formula, space group, functional, remark, calculated band gap [eV], measured
Cu3POSe3, Cm, HSE06, -, 1.4, -
MgB4, Pnma, HSE06, -, 0.7, -
ordered BePbAs0.5P1.5, C2, HSE06, -, 0.5, -
K2HgSnSe4, I-42m, HSE06, -, 2.4, K2HgSnSe4 (tetragonal): band gap = 2.01 eV
Ca3SnTe4, Pm-3m, r2SCAN+rVV10, -, 0.5, -
AuSCl, P-1, HSE06+D3, -, 1.1, -
cubic pyrochlore Cd2Nb2O7, -, DD-RSH-CAM with spin-orbit coupling, -, 4.2, -
perovskite TbScO3, -, r2SCAN, 4f levels left out, 5.1, "TbScO3 (Pnma): band gap = 5.61 eV (film, ellipsometry)"
Ti2CuSb3, P-4m2, r2SCAN+rVV10, -, 0.0, -
Ba2CdS3, Pnma, r2SCAN+rVV10, -, 2.6, -
TiMoN2, P63/mmc, HSE06, -, 0.0, -
BiMoO4, P21/c, r2SCAN, -, 0.4, -
Sr2RhHfO6, C2/m, HSE06, -, 0.5, -
BiInS2, R-3m, r2SCAN+rVV10, without spin-orbit coupling, 0.0, -
Ba3HfNb4O15, P4bm, r2SCANh, -, 3.5, -
CaCo2O4, Pnma, r2SCAN+U, -, 2.2, -
stannite Cu2ZnSiS4, I-42m, DD-r2SCANH with spin-orbit coupling, -, 2.7, "Cu2ZnSiS4 (wurtz-stannite, Pmn21): band gap = 3.1 eV (indirect, E parallel to c, extrapolated to 0 K)"
PbMg(CO3)2, R-3, HSE06, -, 5.8, -
Zr3GaC4, Pm-3m, r2SCAN, -, 0.0, -
SnSeS, P21/c, DD-r2SCANH with spin-orbit coupling, -, 2.8, "SnSeS (alloy, P-3m1): band gap = 1.59 eV (nanostructure, diffuse reflectance)"
Bi2CuSe3Cl, C2/m, r2SCAN+rVV10, -, 0.7, -
MgBeS2, I-42d, HSE06, -, 4.2, -
La2N, R-3m, optB86b-vdW, -, 0.0, -
chalcopyrite MgSiAs2, -, an optimally tuned hybrid with spin-orbit coupling, -, 1.9, band gap = 1.83 eV
HgIn2S4 thiospinel, -, HSE06, -, 1.5, band gap = 2.0 eV (spinel)
ScNbGe, I4/mmm, PBEsol, -, 0.0, -
SrRuO4, I41/a, HSE06, -, 2.2, -
HoHBr2, P63/mmc, HSE06+D3, 4f levels left out, 4.6, -
MgTeO3, R-3, r2SCAN, -, 3.8, -